Calculated properties

scandium yttrium aluminum nitride (Sc2YAl3N6) (space group P3m1) by hybrid DFT (HSE06) => calculated smallest direct gap 2.436 eV
diamond (carbon) by DD-r2SCANH => calculated smallest direct gap 7.165 eV; vs observed: smallest direct gap 7.3 eV (diamond, Γ25'v to Γ15c)
TlRbI2O6 (space group Pm), with the lattice vectors of KRbI2O6 by DFT (PBEsol) => calculated smallest direct gap 2.161 eV
rubidium platinum sulfide (Rb2PtS2) (space group Immm) by r2SCAN+SOC => calculated smallest direct gap 2.094 eV
In4Se3S (space group R3m) by HLE17 => calculated smallest direct gap 0.977 eV
sodium copper selenide (NaCuSe) (space group Cmcm), 4 GPa by DFT (PBEsol) => calculated smallest direct gap 1.752 eV
CdSiN2 (space group I-42d), (001) plane strained biaxially by -0.75% by DFT (PBEsol) => calculated smallest direct gap 2.303 eV
LiCa2AsO (space group P4/mmm) by r2SCAN50 => calculated smallest direct gap 3.391 eV
calcium gold antimonide (Ca2AuSb) (space group Fm-3m) by LDA (VWN)+SOC (remark: doubtful: the gap is so narrow that the bands may be crossed or inverted) => calculated smallest direct gap 0.023 eV
MgK2H3F (space group Immm), (001) plane strained biaxially by +2% by hybrid DFT (HSE06) => calculated smallest direct gap 5.008 eV
Ca4H6BrCl (space group C2/m), -0.75% biaxial strain in the (010) plane by DD-RSH-CAM => calculated smallest direct gap 3.530 eV
K3P (space group P63/mmc) by DFT (PBEsol) => calculated smallest direct gap 0.385 eV
BaZnO2 (barium zinc oxide) (space group Cmcm), (010) plane strained biaxially by +1% by hybrid DFT (HSE06) => calculated smallest direct gap 3.825 eV, elastic strain energy 1.636 meV atom⁻¹, average in-plane normal stress (+ tensile, − compressive) 1.698 GPa
Mg4Na2Cs2SbAs3 (space group I4mm), -3.6% biaxial (001) strain at constant perpendicular cell length by rMGGAC => calculated smallest direct gap 1.936 eV
Sc2SSe2 (space group R-3m) by DD-RSH-CAM => calculated smallest direct gap 3.024 eV
Hg3PbSeTe3 (space group R3m) by hybrid DFT (HSE06) => calculated smallest direct gap 0.258 eV
TeS (space group P1), (001) plane strained biaxially by -1% by DFT (r2SCAN) (remark: doubtful: it relaxed to a cell whose proportions differ from the given one's by over 8%) => calculated smallest direct gap 1.397 eV
SiC (carborundum) (space group P-6m2) by GW (G₀W₀@r2SCAN) => calculated smallest direct gap 2.808 eV; vs observed: SiC (cubic, F-43m): smallest direct gap 6.0 eV (300 K)
cinnabar-type mercuric telluride, (11-20) plane strained biaxially by -2% by optB88-vdW => calculated smallest direct gap 0.528 eV; vs observed: unstrained HgTe (F-43m): band gap 0 eV (a semimetal, at an unstated temperature)
Tl2SiSe3 (space group P-1), (001) plane strained biaxially by -0.8% by hybrid DFT (HSE06) => calculated smallest direct gap 2.543 eV, elastic strain energy 0.275 meV atom⁻¹, average in-plane normal stress (+ tensile, − compressive) -0.158 GPa
Bi2S2Se (space group R-3m) by CAM-B3LYP => calculated smallest direct gap 4.202 eV
tungsten molybdenum sulfide (WMoS4) (space group P-6m2), -3% axial strain along [11-20] at fixed cross-section by revPBE0 => calculated smallest direct gap 2.913 eV; vs observed: unstrained Mo0.5W0.5S2 (alloy, 2H, P63/mmc): smallest direct gap 1.94 eV (80 K, reflectance spectroscopy)
Ge3Si5 (space group R3m), uniaxial strain ∥ [0001]: +0.8% by HSE12s => calculated smallest direct gap 1.556 eV, elastic strain energy 0.771 meV atom⁻¹, uniaxial stress σ (positive in tension) 1.469 GPa
Ge2BiSbSe5 (space group Cm), uniaxial strain ∥ [100]: +0.5% by DFT (PBEsol) (remark: doubtful: the gap is so narrow that the bands may be crossed or inverted) => calculated smallest direct gap 0.202 eV